At the SCAN level, bcc Nb shows a bulk modulus B_0 of 178 GPa. Measurements on Nb (Im-3m) find a bulk modulus of 170.2 GPa (298 K, isothermal).
At the vdW-DF2 level, CdCl2 (R-3m, no. 166) shows a volume of 27 Å³ per atom. When it is measured, the volume is 24.94 Å³/atom (diffraction).
According to DFT-r2SCAN, calcite-type VBO3 has an atomization energy per atom of 6.52 eV atom⁻¹.
According to r²SCAN+D3, sphalerite ZnSe has a bulk modulus B_0 of 68 GPa. In the lab, it shows a bulk modulus of 62.5 GPa.
According to DFT (LDA), delta-VN has a bulk modulus B_0 of 369 GPa. When VN (B1, Fm-3m) is measured, the bulk modulus is 268 GPa (film on MgO substrate, may not reflect bulk value).
At the PBE+D3 level, La2O2Te (I4/mmm, no. 139) shows a lattice parameter along the a axis of 4.101 Å and a c-axis lattice parameter of 12.996 Å. When La2O2Te (I4/mmm) is measured, a = 4.12, c = 13.1 Å (tetragonal).
According to vdW-DF-cx, rock-salt VO has a volume of 9 Å³ per atom. In experiments on it, the volume is 8.74 Å³/atom (diffraction).
At the rVV10 level, Pd3P2S8 (P-3m1, no. 164) shows a volume of 24 Å³ per atom. Measurements on it find a volume of 22.54 Å³/atom (diffraction).
At the r²SCAN+rVV10, corrected for spin-orbit coupling level, Sm2Mn3Sb4S12 (C2/m) shows a ΔE_f of -1.0 eV atom⁻¹.
At the DFT-HSE06 level, crednerite CuMnO2 shows a computed band-gap energy of 2.1 eV.
At the r²SCAN+D4 level, CrC6O6 (Pnma) shows a computed band-gap energy of 3.8 eV.
At the vdW-DF-cx level, rhombohedral Cs4PbBr6 shows a ΔE_f of -1.6 eV atom⁻¹.
According to r²SCAN+D3, CrB-type NbB (Cmcm) has a speed of sound for longitudinal waves of 8.64 km/s, a shear wave velocity of 5.34 km/s and a θ_D of 780 K. In the lab, it shows a Debye temperature of 566 K (calorimetric, traces of Nb3B2, low-temperature specific heat).
According to optB88-vdW, Li2In2SiS6 (Cc, no. 9) has a ΔE_f of -0.9 eV atom⁻¹.
At the LAK level, CsSbSe2 (P2_1/c, no. 14) (on the r2SCAN+rVV10 structure) shows a computed band-gap energy of 1.7 eV.
At the r²SCAN+rVV10 level, half-Heusler HfPdSn (F-43m, no. 216) shows a ΔE_f of -0.8 eV atom⁻¹.
According to r²SCAN+D3, thio-LISICON Li4GeS4 has a ΔE_f of -1.2 eV atom⁻¹.
At the DFT-r2SCAN level, antifluorite Be2B (Fm-3m, no. 225) shows a lattice parameter along the a axis of 4.575 Å. As measured, it has a = 4.663 Å (anti-fluorite, 298 K).
According to r²SCAN-L, Cs2HfF6 (P-3m1) has a lattice parameter along the a axis of 6.377 Å and a c-axis lattice parameter of 5.012 Å. Measurements on it find a = 6.39, c = 5 Å (hexagonal, powder, X-ray diffraction card).
According to BEEF-vdW, gillespite (BaFeSi4O10) has an elastic stiffness constant C33 of 91.2 GPa, an elastic stiffness constant C44 of 17.5 GPa and an elastic stiffness constant C66 of 39.2 GPa.
At the vdW-DF-cx level, CaZn2N2 (P-3m1) shows a computed E_g (direct) of 0.81 eV. Experimentally, it has a band gap of 1.8 eV (trigonal P-3m1, powder, 300 K, diffuse reflectance).
At the rev-vdW-DF2 level, chalcopyrite CdSnAs2 shows a computed band-gap energy of 0.0 eV. As measured, it has a band gap of 0.26 eV (chalcopyrite, 0 K).
At the BLYP level, Ni31Si12 (P321) shows an isotropic shear modulus of 48.2 GPa, a Young's modulus (isotropic average) of 131 GPa, a ν_iso of 0.365, an elastic stiffness constant C11 of 234 GPa, an elastic stiffness constant C12 of 138 GPa and an elastic stiffness constant C13 of 126 GPa. When Ni31Si12 (P321) is measured, the Young's modulus is 177 GPa (average in polycrystalline thin film).
At the revTPSS level, Pd2In3 (P-3m1, no. 164) shows a lattice parameter along the a axis of 4.513 Å and a c-axis lattice parameter of 5.530 Å. Experiment gives Pd2In3 (P-3m1) a = 4.52, c = 5.49 Å (D5_13).